Calculations on Al4CuNi2 in I4/mmm with PBEsol yield a volume of 13.4 Å³ per atom.

With LDA, we obtain for Cd2GeS4 in I-4 a volume of 22.1 Å³ per atom.

With rev-vdW-DF2, we obtain for SrCaAl4Pt2Pb2 in Amm2 a volume of 23.0 Å³ per atom.

Calculations on IrTi3 in Cmcm with vdW-DF yield a volume of 16.2 Å³ per atom. Experimentally, IrTi3 (Pm-3n) has a volume of 15.71 Å³/atom (diffraction).

Calculations on PdScP in P-62m with PET-OMat-S (machine-learned potential) yield a volume of 16.1 Å³ per atom.

Calculations on NaCd2ScSe3S in Cm with MACE-MPA-0+D3(BJ) (machine-learned potential) yield a volume of 28.2 Å³ per atom.

With r2SCAN+rVV10, we obtain for 3R-TaSe2 in R3m (at 4 GPa) a volume of 20.7 Å³ per atom. In experiments on TaSe2 (P63/mmc) at ambient pressure, the volume is 21.75 Å³/atom (diffraction).

With HSE06, we obtain for LaAg5F8 in I-4m2 a volume of 15.8 Å³ per atom.

Calculations on CoMo2B2 in Immm (biaxial ε∥ = +1%, (001) plane) with HISS yield a volume of 10.0 Å³ per atom.

With PET-MAD-S 1.6 (machine-learned potential), we obtain for SC16 GaAs a volume of 21.1 Å³ per atom. As measured, GaAs (F-43m) has a volume of 22.59 Å³/atom (diffraction).

Calculations on LaCsTe2 in R3m (under uniaxial strain of +2.4% in the [11-20] direction) with PBEsol yield a volume of 42.1 Å³ per atom.

With HSE06, we obtain for MnLiCsTe2 in I-4m2 (biaxial ε∥ = -0.8%, (001) plane) (remark: not the ground state) a volume of 33.2 Å³ per atom.

Calculations on NbTi3Zr4Ge4 in I-42m with r2SCAN+SOC yield a volume of 18.2 Å³ per atom.

Calculations on monoclinic SnCu2S3 (under 3 GPa) with PBEsol yield a volume of 18.9 Å³ per atom. In experiments on SnCu2S3 (Cc) at ambient pressure, the volume is 20.11 Å³/atom (diffraction).

Calculations on RuNbO4 in Cmmm with CHGNet 0.3.0 (machine-learned potential) yield a volume of 11.6 Å³ per atom.

Calculations on AgScTe2 in P-4m2 with PBEsol yield a volume of 32.7 Å³ per atom.

Calculations on Pd4Sr4SbAs3 in Imm2 with r2SCAN+rVV10 yield a volume of 24.3 Å³ per atom.

Calculations on Al3Ga2Sc in P-4m2 with PBEsol yield a volume of 17.7 Å³ per atom.

Calculations on HfTaWMo in Pmmm with HSE06 yield a volume of 17.4 Å³ per atom.

With PBEsol, we obtain for Zr6Ta3Ir2Rh in Cmmm a volume of 18.4 Å³ per atom.

With r2SCAN, we obtain for Cu3PS4 in Pmn21 (biaxial ε∥ = -1.6%, (001) plane) a volume of 16.8 Å³ per atom. Experiment gives unstrained Cu3PS4 (Pmn21) a volume of 17.52 Å³/atom (diffraction).

Calculations on Zr3S5Te in P3m1 (under 3 GPa) with optPBE-vdW yield a volume of 22.9 Å³ per atom.

With PET-OMat-S (machine-learned potential), we obtain for B2NP in P-4m2 (under uniaxial strain of +1% in the [001] direction) a volume of 8.8 Å³ per atom.

Calculations on Ni7Co in Cmmm with MACE-MPA-0 (machine-learned potential) yield a volume of 10.9 Å³ per atom.

Calculations on hcp Rh in P63/mmc with LDA yield a volume of 13.3 Å³ per atom. When Rh (Fm-3m) is measured, the volume is 13.75 Å³/atom (diffraction).

With r2SCAN, we obtain for GaAlP2 in R3m (at 6 GPa) a volume of 19.2 Å³ per atom.

Calculations on Hg6S3Se2Te in P31m with PET-OMat-S (machine-learned potential) yield a volume of 29.9 Å³ per atom.

With PBEsol+D3(BJ), we obtain for NaLi2SbBr6 in R-3 a volume of 26.2 Å³ per atom.

With HSE06, we obtain for Fe5Ga in Cmmm (+0.8% biaxial strain in the (001) plane) a volume of 12.8 Å³ per atom.

With PBEsol, we obtain for CrYF6 in R-3 (biaxial ε∥ = -3%, (0001) plane) a volume of 15.8 Å³ per atom.

Calculations on D03 WTa3 with r2SCAN yield a volume of 17.4 Å³ per atom.

Calculations on GaCuAg4As in P4/mmm with HISS+SOC (remark: doubtful: it relaxed to a cell whose proportions differ from the given one's by over 8%) yield a volume of 17.7 Å³ per atom.